First-principles data

DFT-PBEsol run on Ca₃ZnF₈ (Cmmm), (100) in-plane biaxial strain of -1.2% finished: longest Ca bond length in the first coordination shell = 2.257 angstrom, out-of-plane strain ε⊥ for the (100) orientation = 0.650 %
PET-OMat-S (machine-learned potential) run on tungsten mononitride (WN) (P6₃/mmc), (0001) in-plane biaxial strain of +1.5% finished: cell volume per atom = 10.5 Å^3/atom; vs experimental value: unstrained WN (P-6m2): volume 10.23 Å³/atom (diffraction)
DFT-PBEsol run on zircon-type hafnium(IV) silicate finished: cell volume per atom = 10.7 Å^3/atom; vs experimental value: volume 10.73 Å³/atom (diffraction)
DFT-PBE run on FeCoPdNi (Pmmm) finished: magnetization M = 1.42 Bohr magnetons per atom; vs experimental value: FeCoPdNi (alloy, Fm-3m): saturation moment per atom 1.453 μB (50 K, isothermal magnetization)